Formula	Symmetry	System	Functional	Remark	Result	lab value
La6AgAuO12	C2/m	-	HSE06	-	shortest distance from Ag to its first shell of neighbours 1.991 Å; longest distance from Ag to its first shell of neighbours 1.991 Å	-
V15Cr	Cmmm	-	LDA	-	density of states within about 0.4 eV of the Fermi level 1.563 states/eV per atom	-
MgSiB4	Cmmm	-	r²SCAN	-	density 2.969 g/cm³; mean distance to the nearest neighbour 1.960 Å; lattice constant a 6.035 Å; lattice constant b 10.45 Å; lattice constant c 6.783 Å	-
BaFeS2O8	P-3m1	+1.5% uniaxial strain along [0001]	r²SCAN	-	volume 14.6 Å³ per atom	-
GaS2	P-1	-	PET-OMat-S+D3(BJ) (machine-learned potential)	doubtful: it relaxed to a cell whose proportions differ from the given one's by over 8%	volume 21.6 Å³ per atom	-
Nb6MnAl	Pm-3	-	PBEsol	-	bulk modulus 191 GPa	-
Ga2Al6N4Sb3As	Cm	+4.5% uniaxial strain along [010], other dimensions held	optB88-vdW	-	density of states within about 0.4 eV of the Fermi level 0.168 states/eV per atom	-
CB4Cl6O	R3m	+1.5% shear strain between [0001] and [11-20]	rVV10	doubtful: the result may have an error that comes from the set-up or the analysis	hole mass (harmonic mean over directions) 5.546 m_e	-
Sn3Si2	R-3m	-	r²SCAN	-	volume 28.7 Å³ per atom	-
WPd3	Pm-3n	-	EAM (force field)	-	lowest optical phonon at the zone centre (negative if imaginary) 69.67 cm⁻¹	-
Sc4Ir2Tl	R-3m	-	PBEsol	-	density of states within about 0.2 eV of the Fermi level 0.561 states/eV per atom	-
Cd3ZnS2Te2	Pm	-	r²SCAN	-	hole mass (harmonic mean over directions) 0.253 m_e	-
SnGe3SSe3	I4mm	-	PBEsol	-	theoretical smallest direct gap 0.309 eV	-
Mn2NiIn3	P4/mmm	+3% biaxial strain in the (110) plane, other dimensions held	r²SCAN	-	density of states within about 0.2 eV of the Fermi level 0.534 states/eV per atom; spin polarisation near the Fermi level -41.75 %; largest spin moment on one atom 3.694 μB	-
CoCu15	P-6m2	-	PBEsol	doubtful	magnetic moment 0.06 μB per atom	-
SrSn3Ti4O12	Amm2	at 16 GPa	evGW0@PBEsol	-	theoretical band gap 2.80 eV	-
VSe	Cmcm	-	HSE06	-	largest spin moment on one atom 2.506 μB	-
Hg2Zn3S5	R3m	-	PBEsol	-	formation energy -0.52 eV per atom	-
UPt4B	P6/mmm	+1% biaxial strain in the (11-20) plane	HISS	doubtful: the cells may be in different spin or electronic states, so their differences needn't come from the stated change	density of states within about 0.4 eV of the Fermi level 0.271 states/eV per atom; spin polarisation near the Fermi level 3.06 %; largest spin moment on one atom 2.041 μB	-
Ti8C2N3	C2/m	at 6 GPa	PBEsol	-	density of states within about 0.4 eV of the Fermi level 0.487 states/eV per atom	-
pyrite-type GeN2	Pa-3	-1% uniaxial strain along [111]	GW (G₀W₀@r2SCAN)	-	theoretical smallest direct gap 4.756 eV; median energy of the optical transitions 10.30 eV	-
Y4Ni2ZnGa	R-3m	-	HSEsol	-	theoretical band gap 0.00 eV	-
Cu3Co2PtNi2	Fmmm	-	EAM (force field)	-	volume 11.4 Å³ per atom	-
CdPtF6	P-31c	-	MACE-MPA-0 (machine-learned potential)	-	volume 14.6 Å³ per atom	CdPtF6 (R-3): volume 13.82 Å³/atom (diffraction)